SrTe2 [No. 205] by r2SCAN+rVV10 => shear modulus μ 7 GPa, Young's modulus 20 GPa
RbYS4 [No. 125], (111) facet by r2SCAN+rVV10 => surface energy 0.59 J m⁻²
Sc4GeTe3 [No. 65], (201) facet by DFT (r2SCAN) => adsorption energy of the undissociated H2 molecule with the r²SCAN meta-GGA -0.21 eV
MnSnI4 [No. 13] by r2SCAN+rVV10 => volume per atom 37.3 Å³/atom
La3YO6 [No. 148] by DFT (r2SCAN) => calculated energy band gap 4.32 eV
In2S3 [R-3c] by r2SCAN+rVV10 => shear modulus μ 28 GPa, Young's modulus 76 GPa
Hg7Cd24GaSe32 [No. 215] by r2SCAN+rVV10 => ΔHf -0.60 eV atom⁻¹
Bi2GeSe4 [No. 166] by hybrid DFT (HSE06) => calculated energy band gap 0.90 eV
Li3W2N5 [No. 80], (120) facet by DFT (r2SCAN) => surface energy 1.23 J m⁻²
Pb15Zr16RuO48 [No. 1], (10-1) facet by DFT (r2SCAN) => surface energy 0.85 J m⁻²
ZnCoFe4O8 [No. 216] by DFT (r2SCAN) (remark: the magnetic order is undecided) => magnetic moment 0.00 μB per atom; vs observed: Co0.5Zn0.5Fe2O4 (alloy, Fd-3m): saturation moment per atom 0.8286 μB (nanostructure, 4 K, VSM to 10 T)
triclinic nickel(II) metavanadate by r2SCAN+U (remark: the magnetic order is undecided) => magnetic moment 0.22 μB per atom
ScPd4Au3 [No. 139] by DFT (r2SCAN) => magnetic moment 0.00 μB per atom
YAuTe2 [No. 8] by r2SCAN+rVV10 => volume per atom 29.9 Å³/atom
NaCa3VN4 [No. 2] by DFT (r2SCAN) => magnetic moment 0.00 μB per atom
ZrSn2 [P6222] by DFT (r2SCAN) => ΔHf -0.43 eV atom⁻¹
MgPd5Se [No. 123] by DFT (r2SCAN) => ΔHf -0.44 eV atom⁻¹
Ag2InBSe4 [No. 82] by DD-r2SCANH with spin-orbit coupling => calculated energy band gap 1.69 eV
Ti4SiN2 [No. 194], (20-21) facet by DFT (r2SCAN) => workfunction 3.60 eV
wolframite indium orthotantalate, start: r²SCAN by G0W0@r2SCAN => minimum direct G0W0 band gap (r2SCAN starting point) 5.91 eV, smallest vertical gap minus band gap by single-shot GW on r2SCAN orbitals 0.21 eV
TaIrSi [Pnma], (111) surface by DFT (r2SCAN) => surface energy 2.65 J m⁻²
Ti6MnRu5 [No. 71] by DFT (r2SCAN) => volume per atom 14.2 Å³/atom
MgWRu2 [No. 225] by DFT (r2SCAN) => bulk modulus 246 GPa
Ba4TiSb4 [No. 218] by r2SCAN+rVV10 => magnetic moment 0.00 μB per atom
vanadium hemicarbide (V2C) [No. 60] by DFT (r2SCAN) => bulk modulus 260 GPa
TlGe3SbTe5 [No. 8] by r2SCAN+rVV10 => ΔHf -0.10 eV atom⁻¹
ZrMoMn [Imma], (103) surface by DFT (r2SCAN) (remark: on (103), N next to Mn and Zr, H to Zr) => NH3 dissociation barrier relative to the adsorbed molecule at the r2SCAN level 0.96 eV, r2SCAN saddle-point energy for NH3 dissociation -0.212 eV
nitryl hexafluoroarsenate ((NO2)AsF6) [No. 12], Mo at the As position (Mo_As) by r2SCAN+rVV10, against HSE06's band edges => defect donor level below the conduction band edge 2.19 eV, EA − EV 5.53 eV, min(ET − EV, EC − ET) for the deepest defect level 2.19 eV
W5MnB18 [No. 156] by DFT (r2SCAN) => mass density 8.97 g/cm3, energy relative to competing phases 56 meV atom⁻¹, cohesive energy per atom 6.69 eV atom⁻¹, DOS at EF 0.15 per eV per atom
BeZnSi2P4 [C2] by DFT (r2SCAN) => ΔHf -0.42 eV atom⁻¹
In2S5 [No. 12] by r2SCAN+rVV10 => magnetic moment 0.00 μB per atom
Cu5Au4Al [No. 2] by DFT (r2SCAN) => mass density 13.22 g/cm3, energy relative to competing phases 10 meV atom⁻¹, cohesive energy per atom 3.80 eV atom⁻¹, DOS at EF 0.29 per eV per atom